Q: What does r²SCAN+D4 give for antimony telluride (Sb₂Te₃) (space group C2/c)?
A: The volume per atom is 31.6 A^3/atom.
Experimentally, Sb2Te3 (R-3m) has a volume of 31.24 Å³/atom (diffraction).